Ga6AlN3As4 (R3m) by SevenNet-l3i5+D3(BJ) (machine-learned potential) → volume 17 Å³ per atom
SiGe (P3m1) by PBE → volume 22 Å³ per atom
LiHTe (Pmc21) by PBE+D3(BJ) → volume 22 Å³ per atom
VSnSe2S2 (P3m1), under uniaxial strain of -3% in the [1-100] direction by PBE+D3(BJ) → volume 21 Å³ per atom
Cs2TaNbO6 (Fm-3m) by MACE-MPA-0 (machine-learned potential) → volume 14 Å³ per atom
SnTeO4 (Cmmm), pressure: 15 GPa by PBE+D3(BJ) → volume 13 Å³ per atom
wurtzite magnesium telluride, under uniaxial strain of +1% in the [1-100] direction by PET-OMAD-S (machine-learned potential) → volume 33 Å³ per atom [experiment: unstrained MgTe (P63mc): volume = 33.00 Å³/atom (diffraction)]
Gd2Rh5CoB2 (P4/mbm) by PBE+U → volume 15 Å³ per atom
GaAlO3 (R-3), +1.5% biaxial strain in the (0001) plane by PBE+D3(BJ) → volume 10 Å³ per atom
In5AlSb6 (Cm) by PBE → volume 36 Å³ per atom
Mg2AsBr (R3m) by MACE-MPA-0 (machine-learned potential) → volume 29 Å³ per atom
Ga5AlP6 (Cm), +1% (001) biaxial strain by PET-OMAD-S+D3(BJ) (machine-learned potential) → volume 20 Å³ per atom
HfTi5N6 (C2/m), +0.8% uniaxial strain along [100] by PBEsol → volume 10 Å³ per atom
CrTiCN (Pmmm), -1.2% (001) biaxial strain by PET-OMat-S (machine-learned potential) → volume 9 Å³ per atom
In3AlO6 (R3), under uniaxial strain of +0.75% in the [1-100] direction by SevenNet-0 (machine-learned potential) → volume 12 Å³ per atom
ScTe2Sb3Se (R3m), -1% (10-10) biaxial strain by PBE → volume 29 Å³ per atom
InH2F (P4/mmm) by PBEsol → volume 15 Å³ per atom
Ag9InSnBi (P3m1), -1% (0001) biaxial strain by PBE → volume 20 Å³ per atom
HfZr2GeO8 (I-4), -0.5% (001) biaxial strain by PBEsol → volume 11 Å³ per atom
hafnium disilicide (I4/mmm) by SCAN → volume 16 Å³ per atom [experiment: HfSi2 (Cmcm): volume = 16.23 Å³/atom (diffraction)]
YBaCuMnO5 (P4mm) by PBEsol → volume 12 Å³ per atom
AlB5N6 (R32), under uniaxial strain of +1.6% in the [11-20] direction by MACE-MPA-0+D3(BJ) (machine-learned potential) → volume 9 Å³ per atom
Au2NaClBr2 (P3m1), pressure: 2 GPa by r2SCAN → volume 23 Å³ per atom
NiAg2 (Immm) by PET-OMat-S (machine-learned potential) → volume 15 Å³ per atom